DFT results

LC-ωPBE run on EuVO4 [I41/amd], on the r2SCAN structure finished: computed direct band gap = 8.82 eV
vdW-DF-cx run on dilithium tetrafluoroberyllate [R-3] finished: computed direct band gap = 7.76 eV
mTASK run on chalcopyrite lithium indium ditelluride [I-42d], geometry from r2SCAN plus rVV10 nonlocal correlation finished: computed direct band gap = 3.00 eV; vs measured: band gap 1.5 eV (tetragonal, direct)
r2SCAN+rVV10 run on K2Sn2S5 (potassium tin sulfide) [C2/c] finished: computed direct band gap = 2.14 eV
r2SCANh run on chalcostibite copper antimony disulphide [Pnma], geometry from r2SCAN plus rVV10 nonlocal correlation finished: computed direct band gap = 1.62 eV; vs measured: smallest direct gap 1.41 eV (orthorhombic chalcostibite, powder, UV-VIS-NIR diffuse reflectance)
B3LYP run on delafossite silver indium oxide [R-3m], geometry: r2SCAN finished: computed direct band gap = 2.87 eV; vs measured: smallest direct gap 3.0 eV (3-layer polytype, powder, diffuse reflectance)
G₀W₀@PBE run on RbBiGeS4 [P21/c], geometry from r2SCAN plus rVV10 nonlocal correlation finished: computed direct band gap = 2.89 eV
AM05 run on rubidium iron molybdate [P-3m1] finished: computed direct band gap = 1.06 eV
optB86b-vdW run on dirubidium carbonate [P21/c] finished: computed direct band gap = 3.75 eV
G₀W₀@r2SCAN, plus r2SCAN's shift by spin-orbit coupling run on SrSn2Se4 (strontium tin selenide) [Fdd2], geometry from r2SCAN plus rVV10 nonlocal correlation (remark: it relaxed far from the starting structure) finished: computed direct band gap = 2.24 eV
HSE06 run on Ba3Zr2S7 (barium zirconium sulfide) [P42/mnm] finished: computed direct band gap = 1.70 eV; vs measured: band gap 1.28 eV (single crystal, 295 K, photoluminescence peak)
HISS run on antimony sulfide bromide [Pnma], geometry from r2SCAN plus rVV10 nonlocal correlation finished: computed direct band gap = 2.87 eV; vs measured: optical gap 2.2 eV (approximate, light absorption)
HSE06 run on BaB6 [Pm-3m], on the r2SCAN structure finished: computed direct band gap = 0.39 eV
G₀W₀@r2SCAN run on Hg3AsS4Cl [P63mc], geometry: r2SCAN finished: computed direct band gap = 3.11 eV
PBE+D3 run on dinickel orthosilicate [Fd-3m] (remark: D3 may have made this false) finished: computed direct band gap = 1.32 eV
r2SCAN run on CsGdZnTe3 [Cmcm] finished: computed direct band gap = 1.86 eV; vs measured: band gap 2.12 eV (orthorhombic, approximate)